Compound	Space group	Case	Theory	Result	lab value
BeThN$_{2}$	R-3m	-	r2SCAN	mass density 6.80 g/cm3; signed distance to the hull of all other phases (positive above) 110 meV per atom; cohesive energy (E$_{coh}$) 6.30 eV/atom	BeThN2 (hexagonal): density 9.464 g/cm³ (X-ray density)
BeWO$_{4}$	F-43m	-	HSE06	atomic volume 19.7 Å3/atom	-
Cs$_{9}$Mn$_{2}$Te$_{4}$Cl$_{5}$	I4/mmm	-	r2SCAN+rVV10	ΔH$_{f}$ -1.68 eV/atom	-
CrHfF$_{6}$	I4/mmm	-	r2SCAN+rVV10	computed band-gap energy 1.12 eV	-
Rb$_{2}$HgTe$_{2}$	Ibam	-	r2SCAN+rVV10	ΔH$_{f}$ -0.84 eV/atom	-
N2S5F2	P1	-	r2SCAN+rVV10	ΔH$_{f}$ -0.10 eV/atom	-
RbSmO$_{2}$	R-3m	-	r2SCAN+rVV10	mass density 6.18 g/cm3; signed distance to the hull of all other phases (positive above) -128 meV per atom	-
CuInGeSe$_{4}$	I-4	-	r2SCAN+rVV10	modulus of rigidity 20 GPa; modulus of elasticity 52 GPa	-
K$_{3}$La(O$_{2}$)$_{3}$	P6$_{3}$/mmc	nonmagnetic calculation	r2SCAN	atomic volume 22.1 Å3/atom	-
zircon-type ZrSiO$_{4}$	-	-	r2SCAN	mass density 4.63 g/cm3; signed distance to the hull of all other phases (positive above) -40 meV per atom; cohesive energy (E$_{coh}$) 7.04 eV/atom	density 4.669 g/cm³ (zircon, 298 K, X-ray diffraction)
ThU$_{2}$O$_{6}$	Immm	-	r2SCAN	atomic volume 14.0 Å3/atom	-
MnF$_{3}$	C2/c	element: Mn	r2SCAN+U+V (U and V by linear response)	fundamental gap from Hubbard-corrected r2SCAN (r2SCAN+U+V) 2.40 eV	-
La$_{3}$ReN$_{5}$	I4/mcm	-	r2SCAN	atomic volume 15.6 Å3/atom	-
Na$_{3}$AgO$_{2}$	Ibam	-	PBEsol, fully quasi-harmonic	mean linear thermal expansion coefficient at 300 K (full QHA, PBEsol) 26.9 ppm/K	-
FeNiB$_{2}$	Pmc2$_{1}$	nonmagnetic calculation	r2SCAN	modulus of rigidity 160 GPa; modulus of elasticity 410 GPa	-
CdInAlSe$_{4}$	I-4	-	r2SCAN+rVV10	ΔH$_{f}$ -0.83 eV/atom	-
EuSbO$_{4}$	P2$_{1}$/c	-	PBEsol	f-electron excitation energy to the unoccupied bands in the Hubbard-I approximation 7.9 eV	-
ThTeCl$_{2}$	C2/m	-	r2SCAN+rVV10	computed smallest valence-to-conduction band separation at the same k-point 1.76 eV	-
PdLi2I6	P-31m	-	r2SCAN+rVV10	ΔH$_{f}$ -0.56 eV/atom	-
Nd$_{2}$TeS$_{2}$	P-3m1	-	PBE	atomic volume 29.2 Å3/atom	volume 28.33 Å³/atom (diffraction)
K$_{2}$PdTe$_{2}$	Immm	-	r2SCAN	atomic volume 32.8 Å3/atom	-
La$_{3}$RhAu$_{4}$Zn	Amm2	-	r2SCAN	bulk modulus K 78 GPa	-
NbMnP	Pnma	-	PBE	largest atom-resolved magnetic moment 1.50 μ_B; J$_{s}$ 0.00 T; absolute DOS spin polarization at E$_{F}$ 0.0 %; E(lowest non-FM order) − E(FM) -19 meV per magnetic atom	ordered moment 1.2 μB (for Mn)
TiMn$_{6}$Ir$_{6}$	Cmmm	-	r2SCAN	atomic volume 14.1 Å3/atom	-
Rb$_{2}$CuFeCl$_{6}$	I4/mmm	-	r2SCAN+U+rVV10	total magnetic moment per atom 0.30 μ_B/atom	-
Ca2AsBr	R-3m	-	HSE06	computed smallest valence-to-conduction band separation at the same k-point 2.25 eV	-
BaSr2ScSe4Cl	I4/mcm	-	PBE	mass density 4.47 g/cm3; signed distance to the hull of all other phases (positive above) 79 meV per atom; cohesive energy (E$_{coh}$) 4.35 eV/atom	-
LiBaP$_{7}$	R3m	-	r2SCAN	mass density 2.44 g/cm3; signed distance to the hull of all other phases (positive above) 112 meV per atom; cohesive energy (E$_{coh}$) 3.48 eV/atom	-
MnPd$_{3}$Al$_{2}$	P-3m1	-	r2SCAN	mass density 8.19 g/cm3; cohesive energy (E$_{coh}$) 4.56 eV/atom; DOS(E$_{F}$) 0.375 per eV per atom	-
Li$_{4}$Ga$_{3}$H$_{12}$(BH$_{4}$)	Cm	-	derived from the RPA on formation and cohesion (on PBEsol's orbitals)	RPA-calculated energy of formation per atom of hydrogen -0.23 eV	-
Ti$_{2}$Ga$_{2}$Al$_{3}$Ge	P4mm	-	r2SCAN	mass density 5.21 g/cm3; signed distance to the hull of all other phases (positive above) 16 meV per atom; cohesive energy (E$_{coh}$) 4.11 eV/atom; DOS(E$_{F}$) 0.25 per eV per atom	-
V4Se4S5I4	P4/nmm	bands: r2scan	constrained RPA (on r2SCAN's bands without spin)	cRPA Hubbard U for the frontier d bands 1.6 eV; U/W for the frontier d manifold in the constrained random-phase approximation 2.89; interionic electron-transfer cost normalised to the hopping-induced spread of the orbitals 2.41	-